{"formula": "Al5C3N", "sg": "P63mc", "case": "-1% uniaxial strain along [11-20]", "observed": "unstrained Al5C3N (alloy, P63/mmc): band gap 2.2 eV", "xc": "HSE", "calculated energy band gap [eV]": 1.64}
{"formula": "AgPt2Zn", "sg": "I-4m2", "xc": "HSE", "calculated energy band gap [eV]": 0.00}